Simulation summary

1. BaNi2Zn3In6 in P6/mmm: GGA-PBEsol formation energy -0.3 eV/atom
2. HgPt3Te2 in R-3m: r2SCAN+rVV10 formation energy 0.0 eV/atom
3. CsLuCdTe3 in Cmcm: r2SCAN+rVV10 formation energy -1.2 eV/atom
4. ThAuSn in P3m1: r²SCAN formation energy -0.7 eV/atom
5. KZn(BH4)3 in R3: r2SCAN+rVV10 formation energy -0.2 eV/atom
6. KCu3Sb5 in P6/mmm: r²SCAN formation energy 0.0 eV/atom
7. Li2Th(CN2)3 in P63/mcm: r²SCAN formation energy -0.7 eV/atom
8. MgRh2Si2 in I4/mmm: GGA-PBE formation energy -0.7 eV/atom
9. NaLuGe in F-43m: r²SCAN formation energy -0.4 eV/atom
10. NaLi2 in Fd-3m: r²SCAN formation energy 0.0 eV/atom
11. Ti2TaRe in Fm-3m: r²SCAN formation energy -0.1 eV/atom
12. LaNiH4 in Cmcm: r²SCAN formation energy -0.5 eV/atom
13. BiSBr (bismuth sulfobromide) in Pnma: r2SCAN+rVV10 formation energy -0.6 eV/atom; vs experiment: formation enthalpy = -168.2 kJ/mol (powder, 298 K, decomposition pressure measurements)
14. AgBiTi2O6 in R3: r²SCAN formation energy -2.3 eV/atom
15. PtCd3 in P4/mmm: r²SCAN formation energy -0.2 eV/atom
16. RbBO2 (rubidium metaborate) in Fd-3m: GGA-PBEsol formation energy -2.1 eV/atom; vs experiment: RbBO2 (R-3c): formation enthalpy = -971 kJ/mol (298 K)
17. BaCuF in R-3m: r²SCAN formation energy -2.0 eV/atom
18. CsAsO2 in P212121: r2SCAN+rVV10 formation energy -1.7 eV/atom
19. NaCu2TaS4 in P-42m: r2SCAN+rVV10 formation energy -0.9 eV/atom
20. CsCl-type PdAl: r2SCAN+rVV10 formation energy -0.9 eV/atom; vs experiment: PdAl (phase not stated): formation enthalpy = -180 kJ/mol
21. Ba2CdAs2 in Cmc21: r²SCAN formation energy -1.2 eV/atom
22. CsNbO3 (cesium niobate) in Amm2: r2SCAN+rVV10 formation energy -2.7 eV/atom
23. TeCl4 (tellurium tetrachloride) in Pna21: r2SCAN+rVV10 formation energy -0.8 eV/atom; vs experiment: TeCl4 (C2/c): formation enthalpy = -77.2 kcal/mol (298 K)
24. Ag2SeI6 in C2/m: r2SCAN+rVV10 formation energy -0.1 eV/atom
25. LaCu4Ga in Cmmm: r²SCAN formation energy -0.3 eV/atom
26. MgCdIn in Imm2: r²SCAN formation energy -0.1 eV/atom
27. AgMgCl3 in Cmcm: r²SCAN formation energy -1.5 eV/atom
28. ScHfC2 in R-3m: r²SCAN formation energy -0.7 eV/atom
29. KHg4In6 in P4/mmm: GGA-PBE formation energy 0.0 eV/atom
30. LuPtSi in F-43m: r²SCAN formation energy -1.0 eV/atom
31. Li2Mg2In in R-3m: r²SCAN formation energy -0.2 eV/atom
32. Hg2(OH)Cl in Cm: r²SCAN formation energy -0.7 eV/atom